At the HSEsol level, trigonal InSeI [No. 156] shows a theoretical smallest direct gap of 2.429 eV.
At the GLLB-SC level, monoclinic GeSi13 [No. 8] (remark: doubtful) shows a mean electron mass of 0.27 electron masses.
According to MS1, BaSnHf2O6 [Fm-3m] has an energy of formation of -2.99 eV per atom.
At the PBEsol level, stannite ZnCu2GeSe4 [No. 121] (+1% uniaxial strain along [110]) shows a volume of 21.5 Å³ per atom. Experimentally, unstrained ZnCu2GeSe4 (I-42m) has a volume of 21.73 Å³/atom (diffraction).
At the PET-MAD-S 1.6 (machine-learned potential) level, tetragonal Ga5IrHf [No. 123] shows an energy of formation of -0.44 eV per atom.
According to PBEsol, orthorhombic Al2CuIr2MnZr2 [No. 42] (+2.25% biaxial strain in the (100) plane) has a volume of 15.3 Å³ per atom.
According to r²SCAN, rhombohedral ordered Mg0.25Cd0.75S0.25Te0.75 [No. 160] has a theoretical band gap of 0.93 eV.
At the GFN1-xTB (tight binding) level, rhombohedral Ni2CoRuSi8 [No. 166] (at 6 GPa) shows a volume of 14.2 Å³ per atom.
At the mTASK level, monoclinic GaMgSiN3 [No. 9] (+2% biaxial strain in the (001) plane) shows a theoretical band gap of 4.87 eV.
At the TM level, orthorhombic Ga2CuTe4 [No. 39] (remark: doubtful: it includes the strain energy of another functional's geometry) shows an energy relative to the I-42m order of 5.328 meV/atom.
At the r²SCAN level, tetragonal Pt4YCa3 [No. 139] shows a lattice constant a of 4.909 Å, a lattice constant c of 13.88 Å, a density of 9.824 g/cm³, a mean distance to the nearest neighbour of 2.981 Å, a shortest distance from Ca to its first shell of neighbours of 2.967 Å and a longest distance from Ca to its first shell of neighbours of 3.510 Å.
According to r²SCAN, tetragonal CoNi4La2Si3 [No. 115] has a lattice constant a of 4.080 Å, a lattice constant c of 9.629 Å, a density of 6.793 g/cm³, a mean distance to the nearest neighbour of 2.512 Å, a shortest distance from Co to its first shell of neighbours of 2.370 Å and a longest distance from Co to its first shell of neighbours of 2.370 Å.
At the SevenNet-l3i5 (machine-learned potential) level, trigonal IrGe4 [No. 152] (+2% uniaxial strain along [11-20]) shows an energy relative to the unstrained cell of 1.299 meV/atom and a uniaxial stress, positive in tension of 1.151 GPa.
According to vdW-DF2, trigonal Be7HgS5Se3 [No. 156] has an onset of strong absorption (10 per μm) of 3.847 eV, a reflectance at 589 nm of 20.42 %, a refractive index at 589 nm of 2.647, an extinction coefficient at 589 nm of 0.060, a refractive index at 193 nm of 3.620 and an extinction coefficient at 193 nm of 2.061.
According to PBEsol, Ba3Fe2PbO9 [P-3m1] has a volume of 13.1 Å³ per atom.
At the LDA level, rhombohedral PtSnTiS6 [No. 146] shows a volume of 19.4 Å³ per atom.